First-principles data

formula	symmetry	case	functional	remark	result	measured
Mg2Ir2Al	Immm	(100) surface, 3.9 Å film	SevenNet-0 (machine-learned potential)	-	E_surf 1.4 J/m^2	-
FrAt	Pm-3m	neutral At vacancy, 32-atom cell	RS-DDH	doubtful	total spin magnetic moment of the cell 1 μB	-
rhombohedral Rh2Ni3(10-11) surface	R-3m, #166	6.7 Å thick layer	GGA-PBEsol	-	E_surf 2.6 J/m^2	-
tetragonal MgHf3Pd12	P4/mmm, #123	Mg_Hf^{×} (site 2 of 2), vs. pure elements, 32 atoms/cell	r²SCAN	-	energy of formation 1.9 eV	-
tetragonal Ni6SiS2(100) surface	I4mm, #107	3.5 Å thick layer	r²SCAN	-	E_surf 1.4 J/m^2	-
Li2Cu2TeO6	C2/m	Cd substituting for Li, 1 in 8	r²SCAN	doubtful	total spin magnetic moment of the cell 0.064 μB; maximum atom-resolved spin moment 0.619 μB	-
monoclinic LaPd4Zn7Ga	Cm, #8	distant pair	HSEsol	doubtful: the cells may differ in a second way, such as a distortion that only some of them made, so their differences needn't come from the stated change	density of states within about 0.4 eV of the Fermi energy 0.380 states/eV per atom	-
orthorhombic RhSi2	Cmce, #64	-	SOGGA	doubtful	density of states within about 0.4 eV of the Fermi energy 0.329 states/eV per atom	-
tetragonal WPt8(001) surface	I4/mmm, #139	3.9 Å thick layer	r²SCAN+SOC	doubtful: it includes the strain energy of another functional's geometry	E_surf 2.2 J/m^2	-
Li8N2Te	I41md	As substituting for Te, 1 in 4	optPBE-vdW	-	substitutional energy 1.7 eV	-
rhombohedral In4BiSb3O8	R-3m, #166	-	GGA-PBEsol	-	mean atomic volume 16 A^3/atom	-
monoclinic Ca5MgS6(010) surface	C2/m, #12	5.9 Å thick layer	GGA-PBEsol	-	E_surf 1.1 J/m^2	-
cubic SrAgBi(110) surface	F-43m, #216	7.5 Å thick layer	TM	-	ionisation energy 3.8 eV	-
BaGaSnH	P3m1	Bi substituting for Sn, 1 in 9	vdW-DF2	-	calculated highest occupied to lowest unoccupied eigenvalue gap 0.000 eV	-
monoclinic Zr2TiPtSi4	Pm, #6	Zr_Ti^{×}, 32 atoms per supercell	r²SCAN	-	mean outward displacement of first-shell atoms from the defect site 0.052 angstrom; largest displacement magnitude among host-lattice atoms 0.084 angstrom	-
monoclinic InAl3P2Sb2	Cm, #8	-	r²SCAN	-	bulk modulus K 65 GPa	-
orthorhombic hafnium titanate	Pnc2, #30	Va_Hf^{×}, 24 atoms per supercell	LDA	-	total spin magnetic moment of the cell 0.008 μB; maximum atom-resolved spin moment 0.003 μB	-
NiAs-type aluminium arsenide	P63/mmc, #194	S_As, x_S = 5.56%	LDA	doubtful	density of states within about 0.4 eV of the Fermi energy 0.159 states/eV per atom	-
CrRu2	Pnma	(100) surface, 10.3 Å film	r²SCAN	-	E_surf 3.1 J/m^2	-
Cu2InAlSe4	I-42m	(100) surface, 14.2 Å film	HSE	-	conduction band minimum below the vacuum level 4.0 eV	-
bixbyite dimanganese trioxide	Ia-3, #206	-	WC+U	-	maximum atom-resolved spin moment 3.719 μB	Mn2O3 (Pbca): ordered moment = 4.2 μB (for Mn, 2 K, neutron powder diffraction)
tetragonal V8Ru(101) surface	I4/mmm, #139	11.2 Å thick layer	r²SCAN	-	vacuum work function 3.8 eV	-
Co2NiAl	I-4m2	(100) surface, 5.4 Å film	GGA-PBEsol	-	E_surf 2.6 J/m^2	-
monoclinic Sr2MgPt2Sn3	Cm, #8	Cd_Sn (site 3 of 3), site fraction 1/12	GGA-PBEsol	-	density of states within about 0.4 eV of the Fermi energy 0.414 states/eV per atom	-